Calculated properties

VSnS4 [P2/m, monoclinic] was studied in DFT-LDA, where its V/N equals 18.7 Å³/atom. Within MACE-MPA-0 (machine-learned potential), HfZrO4 [P21/c, monoclinic] is found to have a V/N of 13.0 Å³/atom. Within DFT (PBEsol), Sc2InAlO6 [P-6m2, hexagonal] is found to have a V/N of 11.6 Å³/atom. Within DFT (PBE), HfTiO4 [P-4m2, tetragonal] is found to have a V/N of 10.6 Å³/atom. Cr3MnSe4 [P2/m, monoclinic] was studied in DFT (PBEsol), where its V/N equals 16.5 Å³/atom. Within TPSS, breithauptite (NiSb) [P63/mmc, hexagonal] is found to have a V/N of 17.1 Å³/atom. When it is measured, the volume is 17.28 Å³/atom (diffraction). RbAlF4 [Pmmn, orthorhombic] was studied in DFT (PBE), where its V/N equals 14.6 Å³/atom. As measured, RbAlF4 (Pmmn) has a volume of 13.51 Å³/atom (diffraction). Within PBE+D3(BJ), 1T-PtSSe is found to have a V/N of 18.4 Å³/atom. beta-tridymite SiO2 [P63/mmc] was studied in DFT (PBE), where its V/N equals 17.7 Å³/atom. As measured, it has a volume of 15.23 Å³/atom (diffraction). Within RPBE, Cd [Fm-3m, cubic] is found to have a V/N of 22.8 Å³/atom. As measured, Cd (P63/mmc) has a volume of 21.59 Å³/atom (diffraction). Within MACE-MPA-0 (machine-learned potential), NaCuGa2O4 [P-6m2, hexagonal] is found to have a V/N of 12.0 Å³/atom. MgScS2I [I-4m2, tetragonal] (under biaxial strain of +1.5% in the (001) plane) was studied in r2SCAN meta-GGA, where its V/N equals 27.2 Å³/atom. hcp Rh (uniaxial strain ε = +1.6% along [11-20]) was studied in MEAM (force field), where its V/N equals 13.8 Å³/atom. In experiments on unstrained Rh (Fm-3m), the volume is 13.75 Å³/atom (diffraction). SnGeCO [R3m, rhombohedral] was studied in SevenNet-0 (machine-learned potential), where its V/N equals 15.5 Å³/atom. Sn3SiGe4 [Amm2] was studied in GFN1-xTB (tight binding), where its V/N equals 26.0 Å³/atom. Within PET-MAD-S 1.6 (machine-learned potential), WC-type MoN [P-6m2] is found to have a V/N of 10.1 Å³/atom. Measurements on MoN (P63mc) find a volume of 10.01 Å³/atom (diffraction). Within DFT (PBEsol), RuNiSi4 [R-3m, rhombohedral] is found to have a V/N of 13.9 Å³/atom. Sr2WO4 [I4/mmm, tetragonal] (under 6 GPa) was studied in DFT (PBEsol), where its V/N equals 13.5 Å³/atom. Mg3Zn2O5 [R-3m, rhombohedral] (under 4 GPa) was studied in rigid-ion Morse (force field), where its V/N equals 9.1 Å³/atom. Within PET-OMAD-S (machine-learned potential), PbCdSe2 [P3m1, trigonal] is found to have a V/N of 32.8 Å³/atom. Within PET-OMat-S (machine-learned potential), GaBP2 [P-4m2, tetragonal] (Pmm2 configuration, 33% heteroatomic pairs) is found to have a V/N of 15.9 Å³/atom. cubic PbHfO3 [Pm-3m] was studied in DFT (PBE), where its V/N equals 14.2 Å³/atom. Measurements on PbHfO3 (Pbam) find a volume of 13.97 Å³/atom (diffraction). zinc-blende HgSe [F-43m, cubic] was studied in DFT (PBEsol), where its V/N equals 29.0 Å³/atom. Experimentally, it has a volume of 27.98 Å³/atom (diffraction). CaNi2Si2 [I4/mmm] was studied in DFT (PBE), where its V/N equals 15.5 Å³/atom.